Simulation summary

| crystal | space group | lab value | method | result |
|---|---|---|---|---|
| TiTaTe | P4/nmm | - | r2SCAN+rVV10 | volumetric mass density 9.32 g/cc; decomposition energy (negative if stable) 41 meV atom⁻¹; cohesive energy (E_coh) 5.76 eV/atom; total density of states (TDOS) at EF 0.59 per eV per atom |
| ferroselite (FeSe2) | - | bulk modulus 121.6 GPa (marcasite-type orthorhombic, single crystal, 300 K, single-crystal X-ray microdiffraction in diamond anvil cell) | DFT (PBE) | bulk modulus B0 120 GPa |
| ThMgIn | P-62m | - | DFT (r2SCAN) | volumetric mass density 7.57 g/cc; cohesive energy (E_coh) 3.65 eV/atom; total density of states (TDOS) at EF 0.524 per eV per atom |
| NaHfPS | R3m | - | hybrid DFT (HSE06) | volume 21 Å³/atom |
| Tc2Al | I4/mmm | - | DFT (r2SCAN) | volume 14 Å³/atom |
| NaTl2ScF6 | Fm-3m | - | DFT (r2SCAN) | magnetic moment 0.0 μB per atom |
| IrSiS | P21/c | - | DFT (r2SCAN) | formation energy per atom -0.6 eV/atom |
| YCr2NbS6 | R-3 | - | r2SCAN+rVV10 | formation energy per atom -1.4 eV/atom |
| CsSbF6 | R-3m | - | DFT (PBE) | volumetric mass density 3.68 g/cc; decomposition energy (negative if stable) -124 meV atom⁻¹; cohesive energy (E_coh) 3.86 eV/atom |
| ZnMoO4 | P-43m | ZnMoO4 (P-1): volume 14.27 Å³/atom (diffraction) | r2SCAN+D4 | volume 13 Å³/atom |
| Rb2K2PdH4 | I4/mmm | - | r2SCAN, on the structure from r2SCAN+rVV10 | ε∞ (r2SCAN) 3.85 |
| Cs2NaAlAs2 | Ibam | - | DFT (PBE) | volumetric mass density 3.96 g/cc; cohesive energy (E_coh) 2.55 eV/atom |
| Li(NH3)Cl | Pmn21 | - | r2SCAN+rVV10 | magnetic moment 0.0 μB per atom |
| Ce2PtIn8 | P4/mmm | - | DFT (PBE) | bulk modulus B0 61 GPa |
| Y2BiO2 | I4/mmm | - | DFT (r2SCAN) | volume 20 Å³/atom |
| GdBO3 | P21/c | - | DFT (r2SCAN) | theoretical minimum direct band gap 4.74 eV |